First-principles data

With HSE06@PBE, we obtain for orthorhombic ordered Ba0.5Sr0.5FCl [#74] a calculated bandgap energy of 7.10 eV.
With DFT (PBE), we obtain for trigonal Ge2SeSn4Te5 [#156] (+3% biaxial strain parallel to (0001)) a strain component in the direction normal to (0001) of -3.163 %.
Calculations on BeBrCl [Ima2] (-1% uniaxial strain along [001]) with HSE06@PBE yield a calculated bandgap energy of 7.02 eV.
Calculations on InGa3O6 [R3] (-1.2% uniaxial strain along [0001]) with PET-OMAD-S (machine-learned potential) (remark: without LO-TO splitting) yield a top zone-centre optical mode of 648 cm-1.
Calculations on tetragonal CuGeO2 [#129] with rVV10 yield a density of states within about 0.2 eV of the Fermi energy of 0.325 states/eV per atom, a Voigt–Reuss–Hill shear modulus of 17.99 GPa, a modulus of elasticity (Hill average) of 47.81 GPa, an elastic tensor component C11 of 143.1 GPa, an elastic tensor component C12 of 84.67 GPa and an elastic tensor component C13 of 25.05 GPa.
With r2SCAN meta-GGA, we obtain for tetragonal WSi2 [I4/mmm] a density of states within about 0.2 eV of the Fermi energy of 0.070 states/eV per atom.
With DFT (PBEsol), we obtain for trigonal ordered In0.5Sc0.5N [#156] (ε_[1-100] = -1%, uniaxial) an average lateral strain of 0.391 %.
Calculations on orthorhombic ordered Ta0.5Nb0.5C [#44] with PET-MAD-S 1.6 (machine-learned potential) (remark: without LO-TO splitting) yield a top zone-centre optical mode of 585 cm-1.
With PBE+D3(BJ), we obtain for rhombohedral Bi2S3 (bismuth sulfide) [#166] a calculated minimum direct energy gap of 0.549 eV. Experiment gives Bi2S3 (Pnma) a smallest direct gap of 1.7 eV (electrodeposited film).
With HSE06 hybrid DFT, we obtain for orthorhombic HfLaNO2 [#24] a calculated minimum direct energy gap of 3.871 eV. In experiments on HfLaNO2 (Pnma), the band gap is 3.35 eV.
With DFT (PBEsol), we obtain for InGa4P5 [I-4] (on the lattice of InGa4As5) an average electron effective mass of 0.05 mₑ.
With LAK, we obtain for trigonal Au3Bi4In [#164] (at the lattice parameters of Au3InSn4) a calculated bandgap energy of 0.00 eV.
Calculations on tetragonal O5TiW [#107] with r2SCAN meta-GGA yield a V/N of 17.4 A^3/atom.
Calculations on Sn3GeO8 [Immm] (+1.5% biaxial strain in the (100) plane) with HSE06@PBE yield a calculated bandgap energy of 2.64 eV.
With DFT (PBEsol), we obtain for Pb3Sn3S5Se [Cm] (-4.5% biaxial strain in the (001) plane) a lattice constant a of 13.17 Å, a length of lattice vector b of 3.957 Å, a c of 11.86 Å, a density of 6.954 g cm⁻³ and a strain component in the direction normal to (001) of 5.418 %.
Calculations on B2 nickel monoaluminide [#221] (ε_[001] = +2.4%, uniaxial) with MACE-MPA-0 (machine-learned potential) (remark: without LO-TO splitting) yield a top zone-centre optical mode of 274 cm-1.